DFT results

formula & symmetry & system & theory & remark & result & observed \\
\hline
MoCuO$_{4}$ & No. 12 & - & r²SCAN+U & - & average volume per atom 13.5 Å^3/atom & MoCuO4 (P-1): volume 12.68 Å³/atom (diffraction) \\
YGeAsO$_{6}$ & No. 149 & temperature: 300 & Boltzmann equation in the hybrid HSE06 & - & mean phonon thermal conductivity at 300 K from Boltzmann transport with the HSE06 hybrid functional 15.05 W m-1 K-1; lattice contribution to the thermal conductivity at 300 K, minimized over direction (Boltzmann equation, HSE06 hybrid functional) 11.97 W m-1 K-1; lattice thermal conductivity anisotropy ratio κ$_{max}$/κ$_{min}$ at 300 K (BTE, HSE06) 1.39; avg. phonon linewidth/frequency (300 K, BTE, HSE06) 0.96 %; relative coherence contribution to the lattice thermal conductivity at 300 K (BTE, HSE06) 1.76 % & - \\
SrHf(BO3)2 & R-3 & - & DFT (r2SCAN) & without LO-TO splitting & highest phonon wavenumber at q = 0 (without LO–TO splitting) 1258 cm-1 & - \\
BaTaNbO6 & P63 & - & r²SCANh & - & total magnetic moment per atom 0.00 Bohr magnetons per atom & - \\
spinel Ti$_{2}$LiO$_{4}$ (310) surface & No. 227 & - & DFT (r2SCAN) & - & E$_{surf}$ 1.31 J m-2 & - \\
layered perovskite Ti$_{3}$Ag$_{2}$La$_{2}$O$_{10}$ & - & - & DFT (r2SCAN) & - & total magnetic moment per atom 0.00 Bohr magnetons per atom & - \\
Mn$_{3}$GeO$_{8}$ & No. 12 & - & hybrid DFT (HSE06) & - & calculated direct band gap 2.38 eV; calculated energy gap including spin-orbit interaction 2.38 eV; D$_{calc}$ 5.52 g/cm3; signed distance to the hull of all other phases (positive above) 4 meV/atom & - \\
Al$_{2}$Ba$_{3}$Sb$_{4}$ & No. 58 & - & hybrid DFT (HSE06) & - & calculated band gap 0.72 eV & - \\
Ti$_{2}$Sc & No. 191 & - & DFT (r2SCAN) & - & D$_{calc}$ 4.00 g/cm3; signed distance to the hull of all other phases (positive above) 81 meV/atom; E$_{coh}$ per atom 4.38 eV atom⁻¹; density of states at the Fermi level 0.90 per eV per atom & - \\
SnMgLi & No. 216 & - & r²SCAN+rVV10 & - & average volume per atom 24.5 Å^3/atom & - \\
TiSc$_{2}$B$_{4}$N & No. 166 & - & DFT (PBEsol) & - & total magnetic moment per atom 0.00 Bohr magnetons per atom & - \\
Sr2GeI2 & P21/m & (111) surface & r²SCAN+rVV10 & - & E$_{surf}$ 0.40 J m-2 & - \\
Sn$_{3}$Ge$_{5}$Si$_{2}$O$_{20}$ (110) surface & No. 35 & - & DFT (r2SCAN) & - & E$_{surf}$ 1.15 J m-2 & - \\
InGeSe & No. 166 & - & DFT (r2SCAN) & - & bulk elastic modulus 24 GPa & - \\
SnTi$_{6}$Pb$_{2}$Sr$_{3}$O$_{18}$ & No. 8 & - & DFT (r2SCAN) & - & D$_{calc}$ 5.81 g/cm3; signed distance to the hull of all other phases (positive above) 23 meV/atom; E$_{coh}$ per atom 6.10 eV atom⁻¹ & - \\
AuCdCuSiTe$_{4}$ & No. 7 & - & HSE06+D3 & - & ΔH$_{f}$ -0.16 eV atom⁻¹ & - \\
SnGe$_{2}$O$_{6}$ & No. 136 & - & DFT (r2SCAN) & - & total magnetic moment per atom 0.00 Bohr magnetons per atom & - \\
Ta$_{2}$Bi$_{4}$SrO$_{11}$Te & No. 26 & - & r²SCANh & - & total magnetic moment per atom 0.00 Bohr magnetons per atom & - \\
CsK8Br & P3m1 & - & optB86b-vdW & - & total magnetic moment per atom 0.00 Bohr magnetons per atom & - \\
GdFeO3-type ZrBaS$_{3}$ & - & - & r²SCAN's bands fitted to HSE06's (with spin-orbit coupling) & - & E$_{g}$ used (HSE06+SOC) 1.75 eV & - \\
Sn$_{2}$PbGeTe$_{4}$ & No. 6 & - & AMSET without the carriers' screening of phonons (r²SCAN's bands fitted to HSE06's, with spin-orbit coupling) & - & Seebeck coefficient calculated with AMSET at 600 K and an electron concentration of 10¹⁹ cm⁻³ -296 μV/K; Fröhlich scattering rate for electrons in the pristine material at 600 K 68.5 per ps; relative contribution of polar optical phonons to electron scattering in the pure crystal at 600 K 77 % & - \\
LaSi2 & P6/mmm & - & DFT (PBEsol) & - & D$_{calc}$ 5.15 g/cm3; signed distance to the hull of all other phases (positive above) 26 meV/atom; density of states at the Fermi level 0.79 per eV per atom & LaSi2 (tetragonal, ThSi2 type, I41/amd): density 5 g/cm³ \\
Na4Cu6O5 & P31c & temperature: 300 & Boltzmann equation in PET-MAD, on a structure that the potential relaxed and DFT didn't & - & off-diagonal fraction κ$_{OD}$/κ$_{L}$ at 300 K (phonon Boltzmann transport, MLFF) 36.43 %; relative contribution of four-phonon processes to the scattering of heat-carrying modes at 300 K, from the Boltzmann transport equation with a machine-learned potential 12.6 %; thermal-conductivity-weighted median phonon mean free path at 300 K from the BTE with a machine-learning interatomic potential 8.2 nm; a-axis lattice thermal conductivity at 300 K (BTE, machine-learned potential) 0.92 W m-1 K-1; MLIP-based phonon thermal conductivity in the b direction at 300 K from Boltzmann transport theory 0.92 W m-1 K-1; κ$_{ph}$ ∥ c (300 K, BTE, ML potential) 0.92 W m-1 K-1 & - \\
RhYN$_{2}$ & No. 166 & - & DFT (r2SCAN) & - & average volume per atom 11.5 Å^3/atom & - \\